Simulation summary

[GGA-PBEsol] In2Ga2Sb3As in #156: cell volume per atom = 30.0 Å3/atom
[BEEF-vdW] CaPtAsN in #129: cell volume per atom = 17.8 Å3/atom
[DFT-LDA] CaAl2C2 in #164, pressure: 8 GPa: cell volume per atom = 11.8 Å3/atom
[GGA-PBEsol] Fe9Ge in C2/m: cell volume per atom = 11.1 Å3/atom
[GGA-PBEsol] In2Al2N3P in #8, uniaxially strained by +1.5% along [001]: cell volume per atom = 15.1 Å3/atom
[rVV10] Bi4SSe3Te2 in #160: cell volume per atom = 31.3 Å3/atom
[rVV10] Ba2SrTl3S3Cl3 in #8: cell volume per atom = 32.8 Å3/atom
[DFT-LDA] BaSiF6 in R-3m, +1% uniaxial strain along [0001]: cell volume per atom = 12.2 Å3/atom; vs observed: unstrained BaSiF6 (R-3m): volume 13.08 Å³/atom (diffraction)
[SG4] W6AlGa2C3 in #8: cell volume per atom = 12.9 Å3/atom
[HSE06 hybrid DFT] MnGa4 in #229, -1% biaxial strain parallel to (111): cell volume per atom = 17.8 Å3/atom
[SevenNet-0 (machine-learned potential)] Ta5Pt in C2/m, +1.5% biaxial strain in the (100) plane: cell volume per atom = 17.9 Å3/atom
[SCAN0] Rb2LuAgCl6 in #225: cell volume per atom = 28.9 Å3/atom
[HSE06 hybrid DFT] BaGaAlSe4 in #125, -1.5% biaxial strain parallel to (001): cell volume per atom = 28.7 Å3/atom
[EAM (force field)] FeNi2Ag in R-3m: cell volume per atom = 13.0 Å3/atom
[r2SCAN meta-GGA] Ga2SSe2 in #8: cell volume per atom = 24.1 Å3/atom
[GGA-PBEsol] Ti2RuCu in #123: cell volume per atom = 14.0 Å3/atom
[PET-OMat-S (machine-learned potential)] SnGeSi6 in #38: cell volume per atom = 22.5 Å3/atom
[r2SCAN meta-GGA] SrIrZn in #74: cell volume per atom = 19.5 Å3/atom
[HSE06 hybrid DFT] Cr4N in #65, pressure: 2.5 GPa: cell volume per atom = 10.0 Å3/atom
[optB88-vdW] Nb4Si3GeTe4 in I-42m: cell volume per atom = 22.2 Å3/atom
[AM05] ScPtPd2 in P4/mmm, at 10 GPa: cell volume per atom = 14.6 Å3/atom
[HISS] Ta3Mn3Ir3Al2Tl in #44, -1.5% biaxial strain parallel to (001): cell volume per atom = 14.3 Å3/atom
[vdW-DF] LiIr in #187: cell volume per atom = 13.8 Å3/atom; vs observed: volume 13.36 Å³/atom (diffraction)
[HSE06 hybrid DFT] BaAgGa3 in #107, +0.8% biaxial strain parallel to (001): cell volume per atom = 23.5 Å3/atom